The Cd_Ga defect (site 5 of 5) in ordered Ga₀.₆₂₅Al₀.₃₇₅P₀.₂₅As₀.₇₅ (#6) (1 in 10) was studied in HSE06 hybrid DFT, where its theoretical maximum gap around the Fermi energy equals 1.625 eV and its theoretical E_LUMO − E_HOMO equals 0.000 eV.
Within HSE06 hybrid DFT, a neutral Cd vacancy (site 4 of 5) in Cd5Zn2STe6 (P1) (28-atom cell) (remark: doubtful: the k-mesh, or the interpolation on it, may be too coarse) is found to have a theoretical maximum gap around the Fermi energy of 1.532 eV.
The Ge_Ga defect (site 1 of 6) in Ga₆PAs₄Sb (#8) (1 in 18) was studied in HSE06 hybrid DFT, where its theoretical maximum gap around the Fermi energy equals 0.818 eV and its theoretical E_LUMO − E_HOMO equals 0.000 eV.
The In_P defect (site 2 of 5) in BeP₂ (#15) (1 in 32) was studied in HSE06 hybrid DFT, where its theoretical maximum gap around the Fermi energy equals 0.702 eV and its theoretical E_LUMO − E_HOMO equals 0.702 eV.
Within HSE06 hybrid DFT, h-BN is found to have a theoretical maximum gap around the Fermi energy of 5.521 eV and a theoretical E_LUMO − E_HOMO of 5.521 eV. In the lab, BN (P63/mmc) shows a band gap of 6.5 eV (hexagonal, approximate).
Within HSE06 hybrid DFT, the Hᵢ⁰ defect in NaSrLaF₆ (#143) (27-atom cell) is found to have a theoretical maximum gap around the Fermi energy of 5.736 eV, a theoretical E_LUMO − E_HOMO of 5.736 eV, a cell spin magnetic moment of 1 μB and a largest local magnetic moment (spin contribution) of 0.776 μB.
Within r2SCAN meta-GGA, the Pb_Sc defect (site 2 of 3) in Sc₃InAl₂N₆ (#6) (1 in 12) is found to have a theoretical maximum gap around the Fermi energy of 0.876 eV and a theoretical E_LUMO − E_HOMO of 0.131 eV.
Within SCAN0, CoN₂O₂I (#62) is found to have a theoretical maximum gap around the Fermi energy of 3.327 eV and a theoretical E_LUMO − E_HOMO of 3.327 eV.
The C_N defect (site 4 of 4) in ordered In₀.₂₅Al₀.₇₅N (#6) (12.5% C) was studied in r2SCAN meta-GGA, where its theoretical maximum gap around the Fermi energy equals 1.774 eV and its theoretical E_LUMO − E_HOMO equals 0.000 eV.
Within N12-SX, BaGa4O7 (C2/c) is found to have a theoretical maximum gap around the Fermi energy of 4.499 eV and a theoretical E_LUMO − E_HOMO of 4.499 eV.
A neutral Lu vacancy in LuScZrO5 (Cmc21) (32-atom cell) was studied in HSE06 hybrid DFT, where its theoretical maximum gap around the Fermi energy equals 3.032 eV, its theoretical E_LUMO − E_HOMO equals 2.147 eV, its cell spin magnetic moment equals 3 μB and its largest local magnetic moment (spin contribution) equals 0.828 μB.
Sr₄In₈O₁₅N (#6) was studied in HSE06 hybrid DFT, where its theoretical maximum gap around the Fermi energy equals 2.236 eV, its theoretical E_LUMO − E_HOMO equals 2.236 eV and its largest local magnetic moment (spin contribution) equals 0.758 μB.
SnGeSi6 (P3m1) was studied in B1WC, where its theoretical maximum gap around the Fermi energy equals 0.594 eV and its theoretical E_LUMO − E_HOMO equals 0.594 eV.
Within HSE06+D3(BJ), ZrIBr₂ (#38) is found to have a theoretical maximum gap around the Fermi energy of 1.054 eV and a theoretical E_LUMO − E_HOMO of 0.838 eV.
Within DD-RSH-CAM, YAP (YAlO₃) is found to have a theoretical maximum gap around the Fermi energy of 9.105 eV and a theoretical E_LUMO − E_HOMO of 9.105 eV.
The N_O defect in HHgOF (#19) (1 in 8) was studied in HSE06+D3(BJ) (remark: doubtful), where its theoretical maximum gap around the Fermi energy equals 1.445 eV.
The Pb_Sn defect in Hf₃Sn₂S₂Se₈ (#164) (1 in 6) was studied in r2SCAN+D3(BJ) (remark: doubtful), where its theoretical maximum gap around the Fermi energy equals 0.219 eV.
Within r2SCAN meta-GGA, the Y_Zn defect (site 2 of 3) in ordered Cd₀.₂₅Zn₀.₇₅O (#6) (1 in 12) is found to have a theoretical maximum gap around the Fermi energy of 0.894 eV and a theoretical E_LUMO − E_HOMO of 0.000 eV. In the lab, Cd0.25Zn0.75O (alloy, P63mc) shows a band gap of 2.46 eV (film, near-band-edge luminescence).
The Sn_Sb defect (site 2 of 4) in CdGa₄Sb₄Se (#8) (1 in 12) was studied in HSE06 hybrid DFT, where its theoretical maximum gap around the Fermi energy equals 0.361 eV and its theoretical E_LUMO − E_HOMO equals 0.000 eV.
Within HSE06 hybrid DFT, the Ga_Hg defect in Ag₂HgSiS₄ (#121) (1 in 4) is found to have a theoretical maximum gap around the Fermi energy of 0.586 eV and a theoretical E_LUMO − E_HOMO of 0.000 eV.
A neutral S vacancy (site 2 of 2) in Cd5S3Se2 (Imm2) (30-atom cell) was studied in RS-DDH, where its theoretical maximum gap around the Fermi energy equals 2.246 eV and its theoretical E_LUMO − E_HOMO equals 2.246 eV.
Within HSE06 hybrid DFT, the V_Cd⁰ defect (next to 2 S and 2 Se) in ordered Mg₀.₂₅Cd₀.₇₅S₀.₇₅Se₀.₂₅ (#8) (48-atom cell) is found to have a theoretical maximum gap around the Fermi energy of 1.533 eV, a cell spin magnetic moment of 2 μB and a largest local magnetic moment (spin contribution) of 0.364 μB.
Within HSE06 hybrid DFT, the V_S⁰ defect (next to 1 Hg, 1 Mg and 2 Zn) in ordered Mg₀.₄Hg₀.₄Zn₀.₂S (#8) (30-atom cell) is found to have a theoretical maximum gap around the Fermi energy of 2.570 eV and a theoretical E_LUMO − E_HOMO of 2.570 eV.
W substituting for In in In2Si2O7 (C2/m) (1 in 6) was studied in HSE06 hybrid DFT, where its theoretical maximum gap around the Fermi energy equals 3.389 eV, its theoretical E_LUMO − E_HOMO equals 1.258 eV and its cell spin magnetic moment equals 3 μB.